Calculated properties

[RPBE] GeSiO4 (P21), (100) surface, 8.8 Å film (remark: doubtful: it includes the strain energy of another functional's geometry): surface energy = 1.14 J/m²
[PET-OMat-S (machine-learned potential)] ZrOSe (P4/nmm): volume = 15.2 Å³ per atom
[PBEsol] VNbMn₂O₇ (Cm): Poisson's ratio (Hill average) = 0.362, longitudinal speed of sound in a polycrystal = 5.963 km/s, transverse speed of sound in a polycrystal = 2.774 km/s, elastic Debye temperature = 395.9 K
[HSE06@PBE] WSeTe (P3̄m1), atomically thin sheet, number of layers: 1: theoretical band gap = 1.94 eV
[r2SCAN] (0001)-oriented ordered Ba₀.₂Sr₀.₈ surface (R3̄m), 17.2 Å thin film: density of states within about 0.2 eV of the Fermi level = 1.783 states/eV per atom
[WC] Sc₃GaBAlN₆ (Cm): hole mass (harmonic mean over directions) = 0.685 m_e
[PET-MAD-S 1.6 (machine-learned potential)] Mg₇CaSi₄ (P4̄3m), Bi(Mg) (site 1 of 3), on 1 of 14 sublattice sites: substitution energy = 1.75 eV
[MS2] (110)-oriented tetragonal SiS₂ surface (I4̄2d), 9.5 Å thin film (remark: doubtful: it includes the strain energy of another functional's geometry): surface energy = 0.70 J/m²
[LDA] (110)-oriented KCsSiF₆ surface (F4̄3m), 12.1 Å thin film: theoretical band gap = 6.77 eV
[PBEsol] L12 Co₃Ta (Pm3̄m), neutral Co(Ta), 32-atom supercell, Co-rich conditions: formation energy = 1.18 eV
[SevenNet-l3i5 (machine-learned potential)] DyCoSi (Pnma): volume = 16.6 Å³ per atom; vs expt.: volume = 16.86 Å³/atom (diffraction)
[PBEsol] Zn₄ScNaAs₄ (P1̄): lattice constant a = 4.048 Å, lattice constant b = 6.664 Å, lattice constant c = 7.075 Å
[HSE06@PBE] (110)-oriented SiO₂ surface (C222₁), 4.4 Å thin film: theoretical smallest direct gap = 7.466 eV; vs expt.: bulk SiO2 (P42/mnm): optical gap = 8.75 eV (single crystal, 290 K, optical absorption threshold)
[TPSS] (100)-oriented SnSrN₂ surface (P4/nmm), 8.0 Å thin film: ionization energy = 3.64 eV
[PBE] AgAl3, (010) film, about 12 Å thick ({110} on the underlying cubic axes), with Co for the outermost Ag: theoretical band gap = 0.00 eV
[PBEsol] Al4Sb3P (P-43m), neutral Sb interstitial, 32-atom cell: largest shift of a host atom = 1.162 Å